Computed values

Experimentally, Dy4GaSbS9 (Aea2) has a band gap of 2.58 eV (orthorhombic).
Task: estimate the revPBE+D3 result for Dy4GaSbS9 (space group Aea2) (remark: 4f levels left out).
Answer: theoretical band gap 2.17 eV

In experiments on Ba3NiSb2O9 (P63mc), the volume is 14.15 Å³/atom (diffraction).
Task: estimate the HSE result for Ba3NiSb2O9 (space group P6_3mc).
Answer: volume 13.9 Å³/atom

Measurements on ZnMoO4 (P-1) find a volume of 14.27 Å³/atom (diffraction).
Task: estimate the DFT-LDA result for alpha-zinc molybdenum oxide.
Answer: volume 13.8 Å³/atom

Task: estimate the r2SCANh result for potassium cadmium cyanide (space group Fd-3m).
Answer: theoretical least direct gap 7.49 eV

Measurements on Ba2BiInSe5 (Cmc21) find a = 4.328, b = 19.117, c = 13.181 Å (293 K, diffraction, on the paper's own axes).
Q: What does HSE give for Ba2BiInSe5 (space group Cmc2_1)?
A: The lattice constant a is 4.325 Å, the lattice constant b is 19.306 Å and the lattice constant c is 13.345 Å.

Experimentally, SrHfO3 (Pnma) has a = 4.069 Å (perovskite, on the paper's own axes).
Q: What does revTPSS give for orthorhombic perovskite strontium hafnium oxide (space group Pnma)?
A: The lattice constant a is 5.808 Å, the lattice constant b is 8.179 Å and the lattice constant c is 5.780 Å.

When GdAl2 (Fd-3m) is measured, the saturation moment per atom is 2.33 μB (C15).
Q: What does vdW-DF3-opt2 give for GdAl2 (space group Fd-3m)?
A: The magnetic moment is 2.45 μB/atom.

Measurements on Sr2(VO)3(SeO3)5 (Pnma) find a = 16.921, b = 10.644, c = 9.059 Å (293 K, diffraction, on the paper's own axes).
Q: What does r2SCAN+D4 give for Sr2(VO)3(SeO3)5 (space group Pnma)?
A: The lattice constant a is 16.649 Å, the lattice constant b is 10.631 Å and the lattice constant c is 9.028 Å.

Task: estimate the r2SCAN+D4 result for La3CuGeSe7 (space group P63).
Answer: formation energy -1.65 eV/atom

Q: What does r2SCAN+D3 give for tungsten(VI) oxytetrachloride (space group I4) (remark: D3 may have made this false)?
A: The highest phonon at Γ with LO-TO splitting is 921 cm⁻¹.

Measurements on AlCl3 (C2/m) find a = 5.914, b = 10.234, c = 6.148 Å (diffraction structure refinement, on the paper's own axes).
Q: What does rev-vdW-DF2 give for aluminum trichloride (space group C2/m)?
A: The lattice constant a is 5.946 Å, the lattice constant b is 10.291 Å, the lattice constant c is 6.129 Å and the cell angle β is 108.42 degrees.

In experiments on Bi2Se3 (R-3m), the Debye temperature is 182 K (calorimetric, low-temperature specific heat).
Q: What does r²SCAN give for alpha-bismuth triselenide?
A: The longitudinal speed of sound is 2.43 km/s, the transverse speed of sound is 1.43 km/s and the Debye temperature is 139 K.